DFT results

crystal, space group, case, theory, remark, result, observed
ordered Sn₀.₇₅Ge₀.₂₅O₂, Immm, "neutral vacant Sn site (site 2 of 2), 24-atom cell, from the pure elements", SevenNet-l3i5 (machine-learned potential), -, formation enthalpy 11.55 eV, -
lanthanum yttriate (LaYO₃), P3m1, "(11-20) face, 3.8 Å film", DFT-PBE, -, IP 4.32 eV, -
(11-20) ordered Sc₀.₅Al₀.₅N surface, R3m, 9.7 Å film, vdW-DF-cx, -, IP 4.04 eV, -
zinc-blende AlP, F-43m, "(110) surface, 9.7 Å film", DFT-r2SCAN, -, electron affinity (EA) 4.63 eV, -
ordered Mg₀.₃₇₅Zn₀.₆₂₅O, Pm, "substitutional La impurity at the Mg site (site 2 of 3), 1 in 6", PET-OMat-S (machine-learned potential), -, substitution energy -0.24 eV, -
ordered W₀.₅Mo₀.₅C, Pmm2, "neutral vacant W site, 32-atom cell", DFT-r2SCAN, -, electronic density of states near the Fermi level (within about 0.4 eV) 0.282 states/eV per atom, -
ordered WSe₁.₅Te₀.₅, C2/m, -, PBE+D3(BJ), -, volume 21.0 Å³ per atom, -
Ni₃CoSi₈, Cmmm, "substitutional Mn impurity at the Ni site (site 1 of 2), 1 in 6", DFT-r2SCAN, -, electronic density of states near the Fermi level (within about 0.4 eV) 0.228 states/eV per atom, -
wurtzite AlN, P63mc, -, HSE06@PBE, -, computed energy gap 5.54 eV, "band gap = 6.28 eV (hexagonal, 0 K)"
PdTaNbS6, Cm, -, DFT-PBE, -, computed energy gap 0.00 eV, -
Al₂Co, I4/mmm, -, DFT-r2SCAN, -, formation enthalpy -0.37 eV atom⁻¹, -
GaAl₆BP₈, I-4m2, "neutral B-on-P antisite defect (next to 3 Al and 1 Ga), 32-atom cell, from the pure elements", r²SCAN+D4, doubtful: it includes the strain energy of another functional's geometry, formation enthalpy 3.84 eV, -
Al₂SrSi₂, P-3m1, "neutral vacant Sr site, 30-atom cell", DFT-r2SCAN, -, electronic density of states near the Fermi level (within about 0.4 eV) 0.224 states/eV per atom, -
β-HgS, F-43m, -, PET-OMAD-S (machine-learned potential), -, volume 25.3 Å³ per atom, volume = 25.05 Å³/atom (diffraction)
(110) HgPt₂Fe surface, P4/mmm, 6.1 Å film, DFT-PBE, -, total magnetic moment per atom 0.95 Bohr magnetons per atom, -
ordered Sr₀.₂₅Ca₀.₇₅Pb₃, Im-3m, -, DFT-PBE, -, mixing energy relative to SrPb₃ and CaPb₃ in the Pm-3m structure 0.074 meV per atom, -
NbCuCs₂Se₄, Fddd, -, HSEsol, -, computed largest spacing between adjacent energy levels near the Fermi level 2.530 eV; computed energy gap between occupied and unoccupied states 2.530 eV, -
Sn₄Si₄C₅Ge₃, Pm, -, PET-OMAD-S (machine-learned potential), -, formation enthalpy 0.45 eV atom⁻¹, -
(10-10) CdMg₂O₃ surface, P-3m1, 10.8 Å film, DFT-PBEsol, -, WF 3.48 eV, -
PtSe₂O₅, C2/c, -, DFT (LDA), -, computed energy gap 0.51 eV, -
zinc-blende GaP, F-43m, "(110) surface, 5.8 Å film", DFT-PBE, -, avg. NN distance rNN 2.364 Å; separation of the film's two opposite outermost atomic planes 4.315 Å; minimum interatomic distance 2.348 Å, -
(001) ordered In₀.₅Ga₀.₅Bi surface, P4₂/nmc, 4.9 Å film, PW91, doubtful: it includes the strain energy of another functional's geometry, surface energy σ 0.22 J m⁻², -
BiAu₃Ag₂, R32, -, PET-OMat-S (machine-learned potential), -, volume 19.9 Å³ per atom, -
Hf2Zr2WC5, R-3m, -, DFT-PBEsol, -, lattice parameter along the a axis 3.230 Å; cell length c 39.66 Å, -